Computed values

Formula	Space group	System	Method	Remark	Result	measured
LaRhAl4Si2	P4/mmm	-	PET-OMAD-S (machine-learned potential)	-	ΔH<sub>f</sub> -0.6 eV per atom	-
HfAlC2	P4/mmm	-	GGA-PBEsol	-	ΔH<sub>f</sub> -0.1 eV per atom	-
VYO<sub>4</sub>	I4<sub>1</sub>/amd, No. 141	-	CHGNet 0.3.0 (machine-learned potential)	-	average volume per atom 14 A^3/atom	volume 13.28 Å³/atom (diffraction)
BiAu<sub>3</sub>Na<sub>2</sub>KSb	R3m, No. 160	-	PET-OMat-S+D3(BJ) (machine-learned potential)	-	ΔH<sub>f</sub> -0.3 eV per atom	-
OsGe	P2<sub>1</sub>3, No. 198	-	PET-MAD-S 1.6 (machine-learned potential)	-	minimum optical phonon frequency ω<sub>min</sub> at the Γ point (imaginary modes negative) 102.4 1/cm	-
Ga2Al2In3P7	Imm2	-	GGA-PBEsol	-	minimum optical phonon frequency ω<sub>min</sub> at the Γ point (imaginary modes negative) 52.43 1/cm	-
Sr6ZrO8	Fm-3m	-	GGA-PBEsol	-	ΔH<sub>f</sub> -3.0 eV per atom	-
AlGa<sub>5</sub>As<sub>4</sub>Sb<sub>2</sub>	P3m1, No. 156	-	r2SCAN meta-GGA	doubtful: the gap is so narrow that the bands may be crossed or inverted	theoretical min. direct gap 0.039 eV	-
Zr2GaC	R-3m	-	r2SCAN meta-GGA	-	average DOS within approximately ±0.2 eV of the Fermi level 0.306 states/eV per atom; mean magnitude of the group velocity on the Fermi surface 5.757 10⁵ m/s; ħω_p (directional average) 4.216 eV; intraband plasma energy for polarisation parallel to the basal plane 4.782 eV; bare c-axis plasma frequency ω<sub>p</sub>,c 2.753 eV; ⟨ρλ⟩ (orientational average) 17.34 10⁻¹⁶ Ω m²	-
Zn<sub>3</sub>MgNa<sub>2</sub>KRbP<sub>4</sub>	Cm, No. 8	-	DFT-LDA	doubtful	direction-averaged hole mass m<sub>h</sub> (harmonic mean) 0.521 m₀	-
Ta<sub>2</sub>Sr<sub>2</sub>O<sub>7</sub>	C2/m, No. 12	-	GGA-PBEsol	-	direction-averaged hole mass m<sub>h</sub> (harmonic mean) 1.661 m₀; G<sub>VRH</sub> 25.71 GPa; modulus of elasticity (Hill average) 70.35 GPa; Poisson's ratio (Voigt–Reuss–Hill average) 0.368; polycrystalline longitudinal sound velocity 4.703 km s⁻¹	-
wurtzite CdO	P6<sub>3</sub>mc, No. 186	-	HSE06 hybrid DFT	-	average volume per atom 16 A^3/atom	CdO (Fm-3m): volume 12.94 Å³/atom (diffraction)
AlAgMg	Imma, No. 74	-	r2SCAN+rVV10	-	average volume per atom 18 A^3/atom	-
YTiAl4	F-43m	on the lattice of YScAl4	PBEsol+DMFT	-	maximum long-time d-shell magnetic moment in the paramagnetic phase 0.332 μB; largest instantaneous d-shell moment m<sub>inst</sub> 1.695 μB; mass enhancement factor 1.223	-
NiPt<sub>3</sub>Fe<sub>2</sub>	C2/m, No. 12	-	HSE06 hybrid DFT	-	average volume per atom 14 A^3/atom	-
Sn<sub>2</sub>Ag	I4/mcm, No. 140	-	GGA-PBEsol	-	product of resistivity and electron mean free path along the c direction 10.10 10⁻¹⁶ Ω m²	-
TiSnO4	I-4m2	+3% biaxial strain in the (001) plane	mBEEF	-	strain energy 17.76 meV per atom; average in-plane normal stress (+ tensile, − compressive) 7.766 GPa	-
TlAlPAs	Cm	-	MVS	-	CBM effective mass 0.15 m₀	-
ordered Mg<sub>0.25</sub>Hg<sub>0.75</sub>S	P3m1, No. 156	+6.75% shear strain between [1-100] and [0001]	MACE-MPA-0 (machine-learned potential)	-	minimum optical phonon frequency ω<sub>min</sub> at the Γ point (imaginary modes negative) 22.55 1/cm	-
MgBi2O6	P42/mnm	+1% biaxial strain in the (001) plane	AM05	-	average volume per atom 13 A^3/atom	-
GaCdSc<sub>2</sub>	Fm-3m, No. 225	on the lattice of Sc2ZnGa	MS2	-	average DOS within approximately ±0.2 eV of the Fermi level 0.714 states/eV per atom; mean magnitude of the group velocity on the Fermi surface 2.921 10⁵ m/s	-
chalcopyrite MgSiAs<sub>2</sub>	-	-	GGA-PBEsol	-	G<sub>VRH</sub> 26.99 GPa; modulus of elasticity (Hill average) 70.79 GPa; second-order elastic constant C<sub>11</sub> 99.42 GPa; second-order elastic constant C<sub>12</sub> 45.86 GPa; second-order elastic constant C<sub>13</sub> 53.19 GPa	-
NaCa2SbO	P4/mmm	-	HSE06 hybrid DFT	-	theoretical VBM–CBM gap 1.4 eV	-
Mo<sub>2</sub>ZrC<sub>2</sub>	Immm, No. 71	-	r2SCAN meta-GGA	-	average DOS within approximately ±0.2 eV of the Fermi level 0.553 states/eV per atom; ħω_p (directional average) 4.889 eV; ⟨ρλ⟩ (orientational average) 10.54 10⁻¹⁶ Ω m²	-